Calculated properties

Q: What does DFT (r2SCAN) give for Cs<sub>3</sub>KCo<sub>2</sub>W<sub>2</sub>N<sub>7</sub> (No. 63)?
A: The ΔE<sub>f</sub> is -0.39 eV per atom.

Q: What does DFT (r2SCAN) give for GaReO<sub>5</sub> (No. 82)?
A: The incompressibility is 30 GPa.

Q: What does DFT (r2SCAN) give for VNi<sub>12</sub>CuZn<sub>2</sub> (No. 123)?
A: The shear modulus G is 92 GPa and the modulus of elasticity is 241 GPa.

Q: What does r²SCAN+rVV10 give for RbAg<sub>2</sub>I<sub>3</sub> (No. 62)?
A: The crystal density is 5.12 g/cm3, the signed distance to the hull of all other phases (positive above) is 7 meV atom⁻¹ and the cohesive energy is 2.67 eV per atom.

Q: What does the study of a defect in HSE06 (with r²SCAN+rVV10's lattice and size correction) give for the hydrogen interstitial in chalcopyrite CuGaTe<sub>2</sub> (No. 122)?
A: The HSE06 donor charge transition level below the conduction band minimum is 0.91 eV, the E<sub>A</sub> − E<sub>VBM</sub> of the defect (HSE06) is 0.59 eV, the ionisation energy of the defect's deepest level with respect to the nearer band edge (HSE06) is 0.59 eV and the HSE06 ΔE<sub>form</sub>(H_i, q = +1) at the top of the valence band with the chemical potential taken from H<sub>2</sub> gas is 1.63 eV.

Task: estimate the DFT (r2SCAN) result for Li<sub>7</sub>Hf<sub>14</sub>N<sub>18</sub> (No. 147).
Answer: atomic volume 12.3 Å³ per atom

Task: estimate the DFT (r2SCAN) result for Ru2Rh3 (P-3m1).
Answer: ΔE<sub>f</sub> 0.00 eV per atom

When FeGe (P213) is measured, the volume is 12.89 Å³/atom (diffraction).
Task: estimate the DFT (r2SCAN) result for FeGe (No. 194).
Answer: atomic volume 14.5 Å³ per atom

Q: What does DFT (r2SCAN) give for Sr6Ge5N2 (Pmmn)?
A: The net magnetic moment μ is 0.00 μB/atom.

Task: estimate the r²SCAN+U result for Fe<sub>4</sub>As<sub>2</sub>O<sub>9</sub> (No. 150) (element: Li).
Answer: mean lithium binding energy at interstitial sites 2.21 eV, average lithium insertion voltage 2.21 V, volume expansion upon Li insertion 3.8 %, incorporated Li content x (atoms/f.u.) 1 and decomposition energy after filling with lithium (negative if stable) 68 meV atom⁻¹

Q: What does DFT (r2SCAN) give for La<sub>2</sub>GaAl<sub>3</sub> (No. 187)?
A: The atomic volume is 25.3 Å³ per atom.

Task: estimate the r²SCAN+rVV10 result for Hg4Ge23 (Pm-3n).
Answer: crystal density 6.86 g/cm3, signed distance to the hull of all other phases (positive above) 37 meV atom⁻¹ and cohesive energy 3.53 eV per atom

Task: estimate the DFT (r2SCAN) result for PbAl<sub>2</sub>O<sub>4</sub> (No. 63).
Answer: shear modulus G 42 GPa and modulus of elasticity 110 GPa

Q: What does RPBE give for a (011) slab of W<sub>2</sub>P (No. 11)?
A: The ΔE<sub>ads</sub> of undissociated N<sub>2</sub> at the RPBE level is -0.91 eV.

Q: What does DFT (r2SCAN) give for L21 YbPd<sub>2</sub>Sn?
A: The crystal density is 11.07 g/cm3, the signed distance to the hull of all other phases (positive above) is 17 meV atom⁻¹, the cohesive energy is 4.17 eV per atom and the total density of states (TDOS) at E<sub>F</sub> is 1.55 per eV per atom.

Task: estimate the DFT (r2SCAN) result for ZnIn<sub>6</sub>Al<sub>2</sub>SnN<sub>10</sub> (No. 4).
Answer: net magnetic moment μ 0.00 μB/atom

Q: What does DFT (r2SCAN) give for Mn<sub>5</sub>B<sub>2</sub>As (No. 140)?
A: The signed distance to the hull of all other phases (positive above) is 79 meV atom⁻¹ and the total density of states (TDOS) at E<sub>F</sub> is 0.60 per eV per atom.

Task: estimate the G0W0@r²SCAN (with r²SCAN's spin-orbit coupling added) result for CdZnGaAlSbAsS2 (P21).
Answer: calculated spin-orbit-corrected G0W0 minimum direct gap 2.17 eV and calculated offset of the smallest direct gap above the band gap in G0W0 with SOC 0.00 eV

Q: What does DFT (r2SCAN) give for La<sub>2</sub>MgGe<sub>2</sub> (No. 127)?
A: The ΔE<sub>f</sub> is -0.86 eV per atom.

Q: What does DFT (r2SCAN) give for Ba<sub>2</sub>TaSbO<sub>6</sub> (No. 146)?
A: The incompressibility is 59 GPa.

Q: What does DFT (r2SCAN) give for the (100) surface of SrCu2GeSe4 (Ama2)?
A: The E<sub>surf</sub> is 0.50 J/m2.

Task: estimate the DFT (r2SCAN) result for Co<sub>2</sub>ZrO<sub>6</sub> (No. 60).
Answer: crystal density 5.99 g/cm3, signed distance to the hull of all other phases (positive above) 67 meV atom⁻¹ and cohesive energy 5.50 eV per atom

Task: estimate the r²SCAN+rVV10 result for a (001) slab of Cs<sub>2</sub>CaH<sub>4</sub> (No. 139).
Answer: VBM depth below vacuum 3.69 eV

Task: estimate the DFT (r2SCAN) result for BaRh<sub>4</sub>Si<sub>3</sub> (No. 123).
Answer: incompressibility 94 GPa